Simulation summary

Within GGA-PBEsol, orthorhombic Ru1 W11 in #71 is found to have a D(E) averaged from about 0.4 eV below to about 0.4 eV above EF of 0.673 states/eV per atom.
monoclinic C6 N6 O3 in #4 (+0.75% biaxial strain parallel to (001)) was studied in r2SCAN+D3(BJ), where its largest O–ligand distance in the first coordination shell equals 1.383 Å.
Within GGA-PBEsol, Fe5Co3PtNi in P4mm (remark: doubtful) is found to have a D(E) averaged from about 0.2 eV below to about 0.2 eV above EF of 0.870 states/eV per atom and a degree of spin polarisation around EF of -61.46 %.
When Fe0.5Ni0.5 (alloy, Fm-3m) is measured, the saturation moment per atom is 1.56 μB (single crystal, 300 K, disordered, volume magnetization). FeNi in R-3m was studied in r²SCAN, where its magnetic moment per atom equals 1.73 μB/atom.
MnPt2Ni3 in Pmmm was studied in TM, where its computed band-gap energy equals 0.00 eV.
hexagonal Cs2 P1 Sb1 Zn2 in #187 (P-6m2 ordering, 50% unlike pairs) was studied in r²SCAN, where its energy difference ΔE with respect to the P-6m2 arrangement having 0% dissimilar-atom pairs equals -31.32 meV per atom.
hexagonal Hf1 Te2 in #186 (+1.6% biaxial strain parallel to (0001)) was studied in r2SCAN+D3(BJ), where its unit-cell parameter a equals 4.033 Å, its c equals 13.62 Å, its mass density equals 7.509 g/cm3, its ⟨dNN⟩ equals 2.890 Å, its minimum first-shell coordination distance d_min of Hf equals 2.888 Å and its largest Hf–ligand distance in the first coordination shell equals 2.894 Å.
monoclinic Cu3 Pt1 Ru1 Ta1 in #8 (Cm ordering, 33% unlike pairs) was studied in BLYP (remark: doubtful: it includes the strain energy of another functional's geometry), where its energy relative to the ordered R3m structure equals 6.637 meV per atom.
Within HSE06, rhombohedral Ni3 O6 Pt1 in #146 (remark: not the ground state) is found to have a magnetic moment per atom of 0.40 μB/atom.
orthorhombic Al1 Cd5 Ir6 in #71 was studied in N12, where its D(E) averaged from about 0.4 eV below to about 0.4 eV above EF equals 0.859 states/eV per atom.
KNi2Te2 in I4/mmm was studied in vdW-DF3-opt1, where its D(E) averaged from about 0.2 eV below to about 0.2 eV above EF equals 0.953 states/eV per atom.
Experiment gives C13H6F3I2N (P212121) at ambient pressure a volume of 13.91 Å³/atom (120 K, diffraction). orthorhombic C13H6F3I2N in #19 (at p = 6 GPa) was studied in PET-OMAD-S+D3(BJ) (machine-learned potential), where its V/N equals 10.3 Å³ per atom.